First-principles data

r2SCAN predicts that Ge3NbTi4 (P-31m) has a density of 6.38 g/cm³, an energy above competing phases of 4 meV/atom, a cohesive energy of 5.31 eV/atom and a states at Fermi level of 0.62 per eV per atom.

r2SCAN gives AsLaPbTh (P4/nmm) a net magnetic moment of 0.00 μB per atom.

r2SCAN gives Al2O3: the α-Al2O3(0001) surface with 2 Cl and 2 H added, structure bb1125 an energy from the start of -0.10 eV.

PBE gives L12 PbPt3 a net magnetic moment of 0.00 μB per atom.

Our DFT code (PBEsol) gives GaN: GaN with 3 F added and 1 Ga removed, in charge state +1, structure ad4c2d an energy from the start of 0.37 eV.

r2SCAN+rVV10 gives Ta7Nb2Bi (C2/m) a density of 14.52 g/cm³, an energy above competing phases of 43 meV/atom, a cohesive energy of 7.43 eV/atom and a states at Fermi level of 1.07 per eV per atom.

r2SCAN+rVV10 predicts that Br6MgNaSc (Fdd2) has a volume of 28.5 Å³ per atom.

r2SCAN predicts that a LiRh(0001) slab (P-6m2) has a surface energy of 1.30 J/m².

r2SCAN+rVV10 gives OSiYb3 (Pnma) a density of 9.49 g/cm³, an energy above competing phases of -15 meV/atom, a cohesive energy of 4.57 eV/atom and a states at Fermi level of 0.39 per eV per atom.

r2SCAN gives Ac2BiTe (R-3m) a volume of 39.4 Å³ per atom.

HSE06 gives Y2PoO2 (C2/c) a net magnetic moment of 0.00 μB per atom.

r2SCAN+rVV10 gives Pb2Pt3 (P-3m1) a net magnetic moment of 0.00 μB per atom.

r2SCAN gives SiC: 4H-SiC with 1 O added, and 2 C and 1 Si removed, in charge state +2, structure ad2e36 an energy from the start of -3.58 eV.

r2SCAN gives ClFGd2O2 (Amm2) a largest atomic moment of 6.85 μB, a magnetisation of 0.00 T and a lead of parallel spins over the best other order of -4 meV per magnetic atom.

r2SCAN+D4 gives α-INZr a formation energy of -1.68 eV per atom.

r2SCAN+rVV10 gives RbCdCl3 (Pnma) a volume of 26.6 Å³ per atom. Experiment gives it a volume of 26.90 Å³/atom (diffraction).

r2SCAN gives NdNiSb (P6_3mc) a volume of 22.6 Å³ per atom.

RPBE harmonic vibrations gives Rh3Ag/Rh(111) at +2% strain, 150 °C a C-O stretch of atop CO of 2012 cm⁻¹.

r2SCAN+rVV10 predicts that TlIO4 (I41/a) has a density of 6.17 g/cm³, an energy above competing phases of 167 meV/atom and a cohesive energy of 2.94 eV/atom.

r2SCAN+rVV10 gives Br6SnTh (P-6) a density of 5.71 g/cm³, an energy above competing phases of 22 meV/atom and a cohesive energy of 3.86 eV/atom.

Our DFT code (PBEsol) gives TiN: the TiN(001) surface with 3 Al added and 1 N removed, structure dfc52c an energy from the start of 0.40 eV.

Our DFT code (PBEsol) predicts that AlN: AlN with 1 C added, and 1 Al and 2 N removed, in charge state +1, structure 1b06cb has an energy from the start of 0.78 eV.

r2SCAN gives FeO16Pt7 (P-1) (remark: the magnetic order is undecided) a lead of parallel spins over the best other order of -1 meV per magnetic atom.

r2SCAN gives Cu2S3Zr (C2/c) a density of 4.61 g/cm³, an energy above competing phases of 94 meV/atom and a cohesive energy of 4.66 eV/atom.

r2SCAN+rVV10 predicts that I4PtRb2 (P4/mmm) has a volume of 43.9 Å³ per atom.

r2SCAN gives a H interstitial in PrPt (Pnma) (remark: 4f moments left out) a binding energy of one added H atom of 0.15 eV, a volume that one added H atom takes up of 4.1 Å³ and a change of the cell's net moment with one H atom added of 0.00 μB.

r2SCAN+rVV10 gives AcIO (P4/nmm) a computed band gap of 4.23 eV.

r2SCAN, against HSE06's band edges gives interstitial H in Ca2BiI (Fd-3m) a defect's donor level, below the conduction-band bottom of 1.18 eV, a defect's acceptor level, above the valence-band top of 0.50 eV and a defect's deepest level, from the nearer band edge of 0.50 eV.

PBEsol gives Al5Ba4 (P6_3/mmc) a formation energy of -0.26 eV per atom.

r2SCAN predicts that LuOsGa3 (Pm-3m) has a formation energy of -0.51 eV per atom.

r2SCAN gives Ba3O6W (Fm-3m) a density of 6.62 g/cm³, an energy above competing phases of 106 meV/atom and a cohesive energy of 5.95 eV/atom.

VASP (PBEsol) predicts that Si, doped with 10^19.5 cm⁻³ Ga, grown at 1200 °C has a log10 of the holes per cm³ of 19.50 and a supersaturation of -0.305 eV.